WIrO6 (P4/mmm); r2SCAN; volume: 14 Å^3/atom
HfTiIr₂Si₄ (Pm, #6), at 3 gigapascals; MACE-MPA-0 (machine-learned potential) (remark: doubtful: it relaxed to a cell whose proportions differ from the given one's by over 8%); volume: 14 Å^3/atom
SnSi₃C₂Ge₂ (P3m1, #156); GFN1-xTB (tight binding); volume: 16 Å^3/atom
NiAs-type VP (P6₃/mmc, #194); PBEsol; volume: 13 Å^3/atom [experiment: volume = 13.62 Å³/atom (diffraction)]
Ag; LDA; volume: 16 Å^3/atom [experiment: volume = 17.06 Å³/atom (diffraction)]
HfPtP₂Cl₂ (P2/m, #10); PBE; volume: 21 Å^3/atom
CrFe₃O₆ (R3, #146); rigid-ion Morse (force field); volume: 10 Å^3/atom
K₂PdF₄ (I4/mmm, #139); PBEsol; volume: 17 Å^3/atom
MoSSe (P6̄m2, #187), -1% [112̄0] uniaxial strain; LDA; volume: 18 Å^3/atom
TiWRu₂N₂ (P4mm, #99); LDA; volume: 12 Å^3/atom
La4N2O3 (Pnnm); PBE; volume: 18 Å^3/atom
MgZnSnO₄ (Imma, #74); SevenNet-0 (machine-learned potential); volume: 12 Å^3/atom